PBEsol gives RhLi7 (space group Fm-3m) a lowest zone-center optical phonon frequency (negative if imaginary) of 103.8 cm-1. HSE06+D3(BJ) gives TiPd3TeSe7 (space group #8) (same cell size and shape as Pt3TiTeSe7) a D(E) averaged from about 0.4 eV below to about 0.4 eV above E_F of 0.203 states/eV per atom. PBEsol gives CmO2 (space group #225) ((111) plane strained biaxially by -1.5%, remaining dimensions unchanged) (remark: doubtful) a D(E) averaged from about 0.2 eV below to about 0.2 eV above E_F of 0.679 states/eV per atom, a Fermi-surface average of v_F of 1.911 10⁵ m/s and an electron spin polarization in an energy window around E_F of 100 %. rev-vdW-DF2 gives AgH4WNO4 (space group #82) a median photon energy of the optical transitions of 8.046 eV. rVV10 predicts that C18H4F4N4Se4 (space group #2) (remark: doubtful) has a m_h* (harmonic average over directions) of 2.431 m₀. PBEsol predicts that Fe3Co4Ni5 intermetallic (space group #25) (+1.5% biaxial strain parallel to (001)) has a net spin moment of 1.44 μB/atom. HSE06 gives ordered ZnSiAs0.5PSb0.5 (space group #1) (remark: doubtful: it includes the strain energy of another functional's geometry) a heat of formation of -0.23 eV/atom. r²SCAN50 predicts that γ-Ge3N4 (space group #227) ((110) plane strained biaxially by -2.4%, remaining dimensions unchanged) has a computed direct band gap of 6.536 eV and a median photon energy of the optical transitions of 13.14 eV. LDA predicts that C22H24S2 (space group #2) (1 GPa) (remark: doubtful) has a conduction-band effective mass of 5.13 m₀. r2SCAN gives Cs2AuBi intermetallic (space group #63) a transverse sound velocity v_t of the polycrystalline aggregate of 0.817 km/s and a θ_D from elastic constants of 77.08 K. r2SCAN predicts that Ni2Cu7Sn3 intermetallic (space group #156) (20 GPa) has a D(E) averaged from about 0.4 eV below to about 0.4 eV above E_F of 0.273 states/eV per atom. PET-OMat-S (machine-learned potential) gives LuFeSi (lutetium iron silicide) (space group #63) a lowest zone-center optical phonon frequency (negative if imaginary) of 95.11 cm-1. MACE-MPA-0+D3(BJ) (machine-learned potential) predicts that Lu2S3 (lutetium sulfide) (space group #166) ((0001) plane strained biaxially by +2%, remaining dimensions unchanged) has an E_strained − E_unstrained of 6.990 meV atom⁻¹ and a mean biaxial stress (tension positive) of 2.209 GPa. SevenNet-l3i5 (machine-learned potential) gives Li2CdPbO4 (lithium cadmium lead oxide) (space group #74) (62% unlike-species pairs, Imma ordering) a transverse sound velocity v_t of the polycrystalline aggregate of 2.674 km/s and a θ_D from elastic constants of 388.0 K. HSE06 predicts that InAgTeSe (space group #5) has a cell volume per atom of 31.1 A^3/atom. HSE06 gives ordered Cs1.5K1.5Sb (space group #166) a heat of formation of -0.28 eV/atom. N12 gives ordered Ba0.5Sr0.25Ca0.25Te (space group #10) a computed electronic band gap of 1.44 eV. vdW-DF2 predicts that Cd2Sn2ZnSe5 (space group R3m) (at 3 GPa) has a computed electronic band gap of 0.00 eV. PET-OMat-S (machine-learned potential) gives Na2InBiI6 (sodium indium bismuth iodide) (space group #146) a bulk modulus K of 12 GPa. PET-OMAD-S (machine-learned potential) gives MgNbPt2 intermetallic (space group #123) an elastic stiffness constant C44 of 107.3 GPa, a Poisson's ratio (Hill) of 0.286, a polycrystalline longitudinal elastic wave velocity v_l of 4.485 km/s, a transverse sound velocity v_t of the polycrystalline aggregate of 2.457 km/s and a θ_D from elastic constants of 326.0 K. mBEEF gives CaH2 (space group Fm-3m) (+1% biaxial strain in the (001) plane, other dimensions held) an E_strained − E_unstrained of 1.237 meV atom⁻¹ and a mean biaxial stress (tension positive) of 1.125 GPa. PBEsol predicts that Ag2GeS3 (space group #36) (ε_[010] = -2.4%, uniaxial) has a computed direct band gap of 0.512 eV. In the lab, unstrained Ag2GeS3 (Cmc21) shows a smallest direct gap of 2.13 eV (powder, UV-vis diffuse reflectance). r²SCAN+rVV10 predicts that a freestanding sheet of ZrSnSe4 (zirconium tin selenide) (+1% in-plane biaxial strain) has a work function of 6.26 eV. LDA gives Zr8Co3Cu (space group C222) (+1% biaxial strain in the (010) plane) a D(E) averaged from about 0.4 eV below to about 0.4 eV above E_F of 1.240 states/eV per atom.